DFT results

## orthorhombic lead zirconate (Amm2), at 1.5 GPa
PET-OMat-S (machine-learned potential) results
volume per atom: 14.8 Å³/atom
experiment: PbZrO3 (Amm2) at ambient pressure: volume 14.36 Å³/atom (diffraction)

## monoclinic Ga3Sc4BN8 (Pm)
DFT-PBE results
volume per atom: 12.4 Å³/atom

## monoclinic ordered Ge1.5Si1.5N4 (Pm), ε_biax = -1.6% in the (001) plane
DFT-r2SCAN results
volume per atom: 11.1 Å³/atom

## tetragonal GST124 (I-4m2)
DFT (LDA) results
volume per atom: 30.2 Å³/atom

## orthorhombic strontium scandium niobium oxide (Sr2ScNbO6) (Pmm2)
DFT-PBEsol results
volume per atom: 13.2 Å³/atom

## trigonal Ni2NBr (P3m1), at 10 GPa
DFT-PBEsol results
volume per atom: 12.8 Å³/atom

## orthorhombic Pt-Ni-Cu-Al compound PtNiCu2Al4 (Pmmm), ε_biax = -2% in the (001) plane
DFT-PBE results
volume per atom: 13.3 Å³/atom

## Al3B3N4As2 (P3m1), at 3 GPa
PBE+D3(BJ) results
volume per atom: 11.7 Å³/atom

## tetragonal strontium aluminum tantalate (P4/mmm)
DFT-PBEsol results
volume per atom: 12.0 Å³/atom

## trigonal ordered CuCl0.5Br0.5 (P3m1)
GFN1-xTB (tight binding) results
volume per atom: 22.6 Å³/atom

## tetragonal lead tin ruthenium oxide (Pb2SnRuO6) (P4/mmm), at 9 GPa
MACE-MPA-0 (machine-learned potential) results
volume per atom: 12.8 Å³/atom

## trigonal Li-Cu-Al compound LiCuAl2 (P-3m1)
PET-MAD-S 1.6 (machine-learned potential) results
volume per atom: 18.8 Å³/atom